cubic SrF2 (#225)
functional: WC
mean atomic volume: 16 Å³ per atom
experiment: volume = 15.54 Å³/atom (diffraction)

AuAg2Sb (#156)
functional: SevenNet-0 (machine-learned potential)
remark: doubtful: it relaxed to a cell whose proportions differ from the given one's by over 8%
mean atomic volume: 21 Å³ per atom

CaCd (R-3m)
functional: LDA
mean atomic volume: 25 Å³ per atom

Ge3Sn (#115)
functional: revPBE
mean atomic volume: 28 Å³ per atom

CuZn (#227)
functional: LDA
mean atomic volume: 12 Å³ per atom
experiment: CuZn (Pm-3m): volume = 12.77 Å³/atom (diffraction)

body-centered cubic Nb
functional: PBE
mean atomic volume: 18 Å³ per atom
experiment: volume = 18.56 Å³/atom (diffraction)

ZnSe (#194)
functional: LDA
mean atomic volume: 18 Å³ per atom
experiment: ZnSe (F-43m): volume = 22.76 Å³/atom (diffraction)

AlB2-type NbB2 (#191)
functional: PBEsol
mean atomic volume: 9 Å³ per atom

RhAl (#194)
functional: r2SCAN
mean atomic volume: 14 Å³ per atom

cubic HgTe (#216), pressure: 4 GPa
functional: SCAN
mean atomic volume: 32 Å³ per atom
experiment: HgTe (F-43m) at ambient pressure: volume = 33.70 Å³/atom (diffraction)

NaN3 (R-3m), at 3 GPa
functional: PBEsol
mean atomic volume: 13 Å³ per atom

MoVC2 (#164)
functional: r2SCAN
mean atomic volume: 10 Å³ per atom